Compound, Symmetry, System, measured, Theory, Result
Al₂BAs₃, I-4m2, -0.75% biaxial strain parallel to (001), -, PBEsol, average volume per atom 19.5 A^3/atom
Ba₃ZnN₂O, P4/mmm, -, -, evGW0@r²SCAN, calculated lowest direct band-gap energy E_dir 1.253 eV
wurtzite InP, P63mc, -, -, Vashishta (force field), lowest zone-centre optic mode frequency (negative when imaginary) 78.57 cm-1
Zr3PdAl3Si2, P-62m, -, -, optB86b-vdW, average volume per atom 16.9 A^3/atom
MgMoSe₄, C2/c, +3% biaxial strain parallel to (010), -, rVV10, lowest zone-centre optic mode frequency (negative when imaginary) -37.18 cm-1
Heusler ScPd2Sn, Fm-3m, -, a = 6.503 Å (diffraction), r²SCAN, density 8.945 g/cc; average distance from each atom to its closest neighbor 2.831 Å; unit-cell edge length a 6.539 Å; mean Pd-site bond distance (CN = 12) 2.977 Å
LiZrRuAs, F-43m, on the lattice of LiZrRuSb, -, MN12-SX, calculated band-gap energy 0.71 eV
YNbO₄, P2/c, [100] axis strained uniaxially by -1.2%, -, HISS, lowest zone-centre optic mode frequency (negative when imaginary) 140.7 cm-1